Simulation summary

Task: estimate the DFT (r2SCAN) result for monoclinic CdGa4Sb4Se [No. 8].
Answer: unit-cell parameter a 7.511 Å, length of lattice vector b 4.336 Å and unit-cell parameter c 17.89 Å

Task: estimate the DFT (r2SCAN) result for substitutional Hf on the Zr site (13-fold site) in hexagonal CoSn2Zr6 [No. 189] (1 of 18 replaced).
Answer: unit-cell parameter a 7.973 Å, unit-cell parameter c 3.492 Å, ⟨d_NN⟩ (dopant site, 13-fold coordination) 3.219 Å and per-atom volume change ΔV/V_0 -0.228 %

Task: estimate the DFT (r2SCAN) result for orthorhombic AlNb2Ru6Ti3 [No. 25].
Answer: unit-cell parameter a 3.096 Å, length of lattice vector b 6.157 Å and unit-cell parameter c 9.248 Å

Task: estimate the DFT (r2SCAN) result for substitutional Y on the La site in tetragonal LaPRh [No. 109] (1 of 10 replaced).
Answer: unit-cell parameter a 4.125 Å, unit-cell parameter c 14.35 Å, ⟨d_NN⟩ (dopant site, 12-fold coordination) 3.105 Å and per-atom volume change ΔV/V_0 -1.042 %

Q: What does DFT (r2SCAN) give for orthorhombic HgSb4Sn2Zn [No. 40]?
A: The unit-cell parameter a is 9.079 Å, the length of lattice vector b is 9.087 Å, the unit-cell parameter c is 12.94 Å, the calculated density is 6.161 g cm⁻³, the mean NN distance is 2.706 Å and the mean separation ⟨d⟩ between mercury and its 4 closest neighbors is 2.770 Å.

Task: estimate the DFT (r2SCAN) result for Na substituting for Ba in trigonal BaSi2 [P-3m1] (5.56% Na).
Answer: unit-cell parameter a 4.040 Å, unit-cell parameter c 5.398 Å, ⟨d_NN⟩ (dopant site, 6-fold coordination) 3.253 Å and per-atom volume change ΔV/V_0 -0.471 %

Task: estimate the DFT (r2SCAN) result for substitutional Hf on the Ti site in cubic TiW2 [No. 227] (1 of 8 replaced).
Answer: unit-cell parameter a 7.467 Å, ⟨d_NN⟩ (dopant site, 16-fold coordination) 3.141 Å and per-atom volume change ΔV/V_0 0.735 %

Task: estimate the DFT (r2SCAN) result for substitutional Pt on the Ir site in rhombohedral Al4IrNi2Ru [No. 166] (1 of 4 replaced).
Answer: unit-cell parameter a 4.153 Å, unit-cell parameter c 20.39 Å, ⟨d_NN⟩ (dopant site, 8-fold coordination) 2.572 Å and per-atom volume change ΔV/V_0 0.457 %

In experiments on MgMoN2 (P63/mmc), a = 2.924 Å (powder XRD).
Q: What does DFT (r2SCAN) give for MgMoN2 [P63/mmc]?
A: The unit-cell parameter a is 2.911 Å, the unit-cell parameter c is 10.52 Å, the calculated density is 6.379 g cm⁻³, the mean NN distance is 2.127 Å and the mean separation ⟨d⟩ between molybdenum and its 6 closest neighbors is 2.120 Å.

Measurements on Ga6Y (P4/nbm) find a = 5.947, c = 7.549 Å (diffraction).
Q: What does DFT (r2SCAN) give for tetragonal Ga6Y [No. 125]?
A: The unit-cell parameter a is 5.925 Å and the unit-cell parameter c is 7.514 Å.

Q: What does DFT (r2SCAN) give for tetragonal Al4CuNi2 [No. 139]?
A: The unit-cell parameter a is 2.763 Å, the unit-cell parameter c is 24.42 Å, the calculated density is 5.146 g cm⁻³, the mean NN distance is 2.530 Å and the mean separation ⟨d⟩ between copper and its 14 closest neighbors is 2.620 Å.

Q: What does DFT (r2SCAN) give for Zr2RuPd [P4/mmm]?
A: The unit-cell parameter a is 3.257 Å, the unit-cell parameter c is 6.769 Å, the calculated density is 9.018 g cm⁻³, the mean NN distance is 2.841 Å and the minimum distance between any two atoms is 2.824 Å.

Q: What does DFT (r2SCAN) give for substitutional Au on the Mg site in cubic GeMg2 (1 of 16 replaced)?
A: The unit-cell parameter a is 6.348 Å, the ⟨d_NN⟩ (dopant site, 4-fold coordination) is 2.778 Å and the per-atom volume change ΔV/V_0 is -0.839 %.

Task: estimate the DFT (PBEsol) result for YSc4Hf [Amm2].
Answer: unit-cell parameter a 5.132 Å, length of lattice vector b 3.278 Å, unit-cell parameter c 17.29 Å, calculated density 5.106 g cm⁻³, mean NN distance 3.171 Å and minimum distance between any two atoms 3.145 Å

Task: estimate the DFT (r2SCAN) result for Pt substituting for Co in Nb2Fe3Co [R-3m] (1 in 4).
Answer: unit-cell parameter a 4.896 Å, unit-cell parameter c 12.02 Å, ⟨d_NN⟩ (dopant site, 6-fold coordination) 2.528 Å and per-atom volume change ΔV/V_0 1.727 %

Q: What does DFT (r2SCAN) give for AuAl [P-31m]?
A: The unit-cell parameter a is 7.394 Å and the unit-cell parameter c is 4.782 Å.

Task: estimate the DFT (PBEsol) result for substitutional Ni on the Fe site in tetragonal FePt2Ta [No. 123] (1 of 8 replaced).
Answer: unit-cell parameter a 3.802 Å, unit-cell parameter c 3.941 Å, ⟨d_NN⟩ (dopant site, 12-fold coordination) 2.733 Å and per-atom volume change ΔV/V_0 -0.015 %

Q: What does r²SCAN+D3(BJ) give for monoclinic Pt2Se4Te2Zr [No. 8]?
A: The unit-cell parameter a is 19.08 Å, the length of lattice vector b is 3.811 Å, the unit-cell parameter c is 6.034 Å, the calculated density is 7.968 g cm⁻³, the mean NN distance is 2.584 Å and the angle between the a and c axes of the conventional cell is 90.83 °.

Q: What does DFT (r2SCAN) give for trigonal AlTi [No. 156]?
A: The unit-cell parameter a is 2.915 Å and the unit-cell parameter c is 22.57 Å.

Task: estimate the DFT (PBEsol) result for substitutional Nb on the Ti site in trigonal Co2NiSi5Ti [No. 156] (1 of 4 replaced).
Answer: unit-cell parameter a 3.801 Å, unit-cell parameter c 9.489 Å, ⟨d_NN⟩ (dopant site, 10-fold coordination) 2.604 Å and per-atom volume change ΔV/V_0 0.577 %

When AlC2Cr2Ti (P63/mmc) is measured, a = 2.926, c = 17.867 Å (295 K, powder X-ray diffraction).
Q: What does DFT (r2SCAN) give for hexagonal AlC2Cr2Ti [No. 194]?
A: The unit-cell parameter a is 2.964 Å and the unit-cell parameter c is 17.79 Å.

In the lab, Bi3Yb4 (I-43d) shows a = 9.572 Å.
Task: estimate the DFT (r2SCAN) result for cubic Bi3Yb4 [No. 220].
Answer: unit-cell parameter a 9.494 Å

Q: What does DFT (r2SCAN) give for substitutional P on the Se site in tetragonal AsLa2Se [No. 123] (1 of 8 replaced)?
A: The unit-cell parameter a is 4.349 Å, the unit-cell parameter c is 6.143 Å, the ⟨d_NN⟩ (dopant site, 6-fold coordination) is 2.988 Å and the per-atom volume change ΔV/V_0 is -0.026 %.

Q: What does DFT (r2SCAN) give for In5GaP4Sb2 [C222]?
A: The unit-cell parameter a is 6.043 Å, the length of lattice vector b is 18.13 Å and the unit-cell parameter c is 6.043 Å.

Task: estimate the DFT (r2SCAN) result for substitutional Ni on the Zn site in tetragonal Au2PtZn [No. 99] (1 of 8 replaced).
Answer: unit-cell parameter a 2.890 Å, unit-cell parameter c 7.567 Å, ⟨d_NN⟩ (dopant site, 12-fold coordination) 2.715 Å and per-atom volume change ΔV/V_0 -0.600 %

Q: What does DFT (PBEsol) give for tetragonal HfN8Nb2Ti5 [No. 139]?
A: The unit-cell parameter a is 6.078 Å and the unit-cell parameter c is 8.583 Å.

Q: What does DFT (r2SCAN) give for substitutional Ba on the Sr site in orthorhombic AgPt3Sb4Sr2 [No. 21] (1 of 6 replaced)?
A: The unit-cell parameter a is 6.660 Å, the length of lattice vector b is 6.658 Å, the unit-cell parameter c is 10.85 Å, the ⟨d_NN⟩ (dopant site, 16-fold coordination) is 3.609 Å and the per-atom volume change ΔV/V_0 is 0.727 %.

Q: What does DFT (r2SCAN) give for substitutional Rh on the Sn site in stannite-type Cu2Se4SnZn (1 of 4 replaced)?
A: The unit-cell parameter a is 5.673 Å, the unit-cell parameter c is 11.24 Å, the ⟨d_NN⟩ (dopant site, 4-fold coordination) is 2.400 Å and the per-atom volume change ΔV/V_0 is -2.167 %.

Task: estimate the r²SCAN+D3(BJ) result for rhombohedral BiScTe3 [No. 160].
Answer: unit-cell parameter a 4.239 Å, unit-cell parameter c 30.35 Å, calculated density 6.717 g cm⁻³, mean NN distance 2.976 Å and average layer spacing d_avg 10.12 Å

Task: estimate the DFT (r2SCAN) result for Ta2Ru3IrAl2 [P4mm].
Answer: unit-cell parameter a 3.071 Å and unit-cell parameter c 12.36 Å

Task: estimate the DFT (r2SCAN) result for substitutional Bi on the As site in tetragonal As2HgRa2 [No. 127] (1 of 12 replaced).
Answer: unit-cell parameter a 8.675 Å, unit-cell parameter c 4.686 Å, average nearest-neighbor distance at the doped site 2.731 Å and per-atom volume change ΔV/V_0 1.866 %

Q: What does DFT (r2SCAN) give for monoclinic ordered InP0.75As0.25 [No. 6]?
A: The unit-cell parameter a is 7.284 Å, the length of lattice vector b is 4.204 Å and the unit-cell parameter c is 13.80 Å.